Calculated properties

1. LuYO<sub>2</sub>F<sub>2</sub> [R3m, No. 160]: SevenNet-0 (machine-learned potential) average volume per atom 13.0 Å³ per atom
2. PbSnSeTe [P4/mmm, No. 123], -1.5% uniaxial strain along [100]: PBE average volume per atom 31.4 Å³ per atom
3. GaRu<sub>2</sub>Al [Fm-3m, No. 225]: PBEsol average volume per atom 13.3 Å³ per atom
4. Ba<sub>2</sub>TiSnO<sub>6</sub> [P4/mmm, No. 123]: SevenNet-l3i5+D3(BJ) (machine-learned potential) average volume per atom 13.6 Å³ per atom
5. GeSi<sub>7</sub>C<sub>8</sub> [P3m1, No. 156], +2% uniaxial strain along [0001]: r2SCAN+rVV10 average volume per atom 10.7 Å³ per atom
6. ScIn<sub>2</sub>YN<sub>4</sub> [P3m1, No. 156], -1.5% biaxial strain in the (11-20) plane: MACE-MPA-0+D3(BJ) (machine-learned potential) average volume per atom 15.5 Å³ per atom
7. AgBSi [P63/mmc]: BLYP (remark: doubtful: it relaxed to a cell whose proportions differ from the given one's by over 8%) average volume per atom 15.8 Å³ per atom
8. WMo3N2 [Cm], -4.5% biaxial strain in the (001) plane: PBE average volume per atom 11.8 Å³ per atom
9. HfCu [Cm, No. 8]: PBEsol average volume per atom 16.4 Å³ per atom
10. MgSnO<sub>2</sub> [P2<sub>1</sub>/m, No. 11]: r2SCAN+D3(BJ) average volume per atom 15.5 Å³ per atom
11. BaCaAl<sub>8</sub> [Cmmm, No. 65]: PBE average volume per atom 22.5 Å³ per atom
12. Ga<sub>4</sub>AlN<sub>5</sub> [C2/m, No. 12]: MACE-MPA-0 (machine-learned potential) average volume per atom 9.5 Å³ per atom
13. Zr<sub>2</sub>WVO<sub>8</sub> [Cmmm, No. 65]: PBEsol average volume per atom 11.8 Å³ per atom
14. TiMoN<sub>2</sub> [P4/mmm, No. 123]: PBE average volume per atom 9.9 Å³ per atom
15. La<sub>2</sub>Lu<sub>2</sub>N<sub>3</sub>F<sub>3</sub> [Pm, No. 6], -2% biaxial strain in the (001) plane: PBEsol average volume per atom 15.1 Å³ per atom
16. Hf3Ti4N7 [R-3m], at 4 GPa: PBE average volume per atom 10.4 Å³ per atom
17. hcp Ta [P63/mmc]: r2SCAN average volume per atom 18.5 Å³ per atom; vs experiment: Ta (P-421m): volume = 18.44 Å³/atom (295 K, diffraction)
18. In<sub>5</sub>GaSe<sub>5</sub>S [P3m1, No. 156], +3% uniaxial strain along [1-100]: SevenNet-l3i5+D3(BJ) (machine-learned potential) average volume per atom 28.6 Å³ per atom
19. K<sub>3</sub>TaNb<sub>2</sub>O<sub>9</sub> [Cmmm, No. 65], +1% uniaxial strain along [010]: PBEsol average volume per atom 12.7 Å³ per atom
20. Ge<sub>2</sub>SbGaTe<sub>5</sub> [P3m1, No. 156], P3m1 order with 30% unlike pairs: rVV10 average volume per atom 30.4 Å³ per atom
21. wurtzite GaAs [P6<sub>3</sub>mc, No. 186], +3.6% uniaxial strain along [0001]: Tersoff (force field) average volume per atom 23.0 Å³ per atom; vs experiment: unstrained GaAs (F-43m): volume = 22.59 Å³/atom (diffraction)
22. Hg<sub>5</sub>ZnP<sub>2</sub>BiAs [Amm2, No. 38]: PET-MAD-S 1.6 (machine-learned potential) average volume per atom 26.7 Å³ per atom
23. LiInO<sub>2</sub> [R-3m, No. 166]: PBEsol average volume per atom 10.9 Å³ per atom
24. Ta<sub>2</sub>HfC<sub>3</sub> [Immm, No. 71]: r2SCAN average volume per atom 11.5 Å³ per atom
25. LiAgCO3 [P1], P1 order with 67% unlike pairs: PBEsol average volume per atom 11.9 Å³ per atom
26. Y<sub>5</sub>Fe<sub>2</sub>Co<sub>3</sub>Ge [Cmcm, No. 63]: PBE average volume per atom 19.5 Å³ per atom
27. Sr<sub>2</sub>CoVO<sub>6</sub> [P4/mmm, No. 123]: MACE-MPA-0 (machine-learned potential) average volume per atom 11.9 Å³ per atom
28. SrInGe [Pnma, No. 62], +2% uniaxial strain along [100]: PBE average volume per atom 28.7 Å³ per atom
29. PbZrO2Se [P4/mmm]: PBE average volume per atom 19.2 Å³ per atom
30. NaBaVO4 [P3m1]: PBE+U average volume per atom 16.0 Å³ per atom
31. ZnTe [F-43m], +1.5% biaxial strain in the (110) plane: WC average volume per atom 29.3 Å³ per atom; vs experiment: unstrained ZnTe (F-43m): volume = 28.22 Å³/atom (diffraction)
32. Bi [P6<sub>3</sub>/mmc, No. 194]: MACE-MPA-0 (machine-learned potential) average volume per atom 31.7 Å³ per atom; vs experiment: Bi (R-3m): volume = 34.99 Å³/atom (4 K, diffraction)